Calculated properties

| compound | symmetry | case | method | remark | calculated electronic band gap [eV] | expt. |
|---|---|---|---|---|---|---|
| Ag1 Al1 Si1 Te4 | I-4 | +0.8% uniaxial strain along [001] | DFT-LDA | - | 1.27 | - |
| Rb2PdS2 | Cmc21 | - | DFT-LDA | - | 1.02 | - |
| Br1 H1 I1 La1 | P3m1 | on the lattice of LuHBrI | vdW-DF-C09 | - | 2.20 | - |
| lead(II) oxide | P6$_{3}$mc | - | TASK | - | 2.59 | PbO (tetragonal alpha-PbO, P4/nmm): band gap 1.9 eV (optical measurement) |
| Cr1 P2 Se6 | R3 | +3% biaxial strain in the (0001) plane, other dimensions held | HSE06 hybrid DFT | - | 0.00 | - |
| Cd1 Hg2 S5 Zn2 | R3m | - | HSE06 hybrid DFT | - | 1.27 | - |
| Co4 Fe1 Pt1 | P6/mmm | +1.5% shear strain between [0001] and [11-20] | HISS | - | 0.00 | - |
| CClN | I4mm | at 4.5 GPa | vdW-DF3-opt1 | - | 3.97 | - |
| Sc2RuAu | Fm-3m | - | DFT-LDA | - | 0.00 | - |
| β-magnesium orthosilicate | - | - | HSE06 hybrid DFT | - | 6.64 | Mg2SiO4 (forsterite, Pnma): band gap 8.7 eV (300 K, normal-incidence specular reflectance) |
| Hf1 Mg1 Ni4 | F-43m | -3.6% biaxial strain in the (001) plane, other dimensions held | HSE06 hybrid DFT | - | 0.00 | - |
| O4 Pt1 Sn1 | Cmmm | +0.75% biaxial strain in the (100) plane | HSEsol | - | 1.52 | - |
| Ga1 Ni1 Ta1 | Cmcm | - | HSEsol | - | 0.00 | - |
| Sn2 V1 | Fddd | - | HSEsol | - | 0.00 | - |
| Bi2 O5 Sn1 | Cmc2$_{1}$ | - | DFT (PBEsol) | - | 1.57 | - |
| Ba1 Co4 O8 Sr1 | P-31m | - | DFT-LDA | not the ground state | 0.00 | - |
| Au1 Ge1 Sb1 | P2$_{1}$3 | on the lattice of AuSnSb | HSE06 hybrid DFT | - | 0.00 | - |
| simple cubic barium bismuthate | - | at 6 GPa | DFT (PBEsol) | - | 0.00 | - |
| Bi2 Se6 Sr3 | R-3m | - | HSEsol | - | 1.25 | - |
| C$_{3}$H$_{5}$AuClN | P2$_{1}$/m | at 2 GPa | GW (G₀W₀@HSE06) | - | 5.37 | - |
| Hf1 Nb1 Pt1 S6 | P3m1 | - | HSE12s | - | 0.00 | - |
| Ag3 Ba2 O6 Y1 | P4/mmm | - | optB88-vdW | - | 0.00 | - |
| As1 Bi1 Sb2 Sc4 | P2/m | at 0.5 GPa | HSE06 hybrid DFT | - | 0.00 | - |
| Al6 O12 S1 Sr4 | I-43m | - | HSE06 hybrid DFT | - | 4.48 | - |